Simulation summary

formula; space group; theory; remark; atomic volume [Å³ per atom]; lab value
Nb2W2Mo; C2/m; PBE; -; 16.7; -
hcp Ag; P6_3/mmc, No. 194; SevenNet-0 (machine-learned potential); -; 18.1; volume 17.81 Å³/atom (diffraction)
CeNi2GaAs; I4mm, No. 107; PBEsol; -; 16.0; -
RbK2AuO; P4/mmm; PW91; -; 31.5; -
K2ICl; P4/mmm; PBE+D3(BJ); -; 37.8; -
cubic BAs; -; PBE+D3; -; 13.8; volume 13.63 Å³/atom (diffraction)
TlAuP2; R3m, No. 160; PET-MAD-S 1.6 (machine-learned potential); -; 23.9; -
NbMn; R-3m, No. 166; MACE-MPA-0 (machine-learned potential); -; 15.2; -
SnF4; I4/mmm, No. 139; PET-MAD-S 1.6+D3(BJ) (machine-learned potential); -; 13.0; volume 13.01 Å³/atom (diffraction)
ordered AgBr0.5Cl0.5; P4/mmm, No. 123; PET-OMAD-S+D3(BJ) (machine-learned potential); -; 20.7; -
HfMoP; P-62m, No. 189; PBE; -; 15.7; -
SnPb2SiGe4; Amm2; LDA; -; 26.4; -
Na3S2O; P3, No. 143; PBEsol; -; 19.1; -
Ba2PtAuAs2; P-6m2, No. 187; PBEsol; -; 26.2; -
PtCu4; Immm, No. 71; MEAM (force field); -; 12.5; -
ilmenite-type AgBiO3; -; PBEsol; -; 14.4; volume 14.81 Å³/atom (diffraction)
Pb4C3Ge; P3m1, No. 156; r2SCAN; -; 21.6; -
LiCa2Mg2B3N6; Fmmm, No. 69; PBEsol; -; 11.2; -
ordered AuBr0.25Cl0.75; Imm2, No. 44; PBE+D3(BJ); -; 25.5; -
AlSb; F-43m, No. 216; MACE-MPA-0+D3(BJ) (machine-learned potential); -; 28.9; volume 28.86 Å³/atom (diffraction)
tetragonal perovskite BaTiO3; -; SCAN; -; 13.0; volume 12.81 Å³/atom (298 K, diffraction)
NiCuAl; P3m1, No. 156; EAM (force field); doubtful: it relaxed to a cell whose proportions differ from the given one's by over 8%; 13.0; -
Si2CGe; P3m1, No. 156; PBEsol; -; 15.2; -
fcc Ni; -; PBEsol; -; 10.4; volume 10.94 Å³/atom (293 K, diffraction)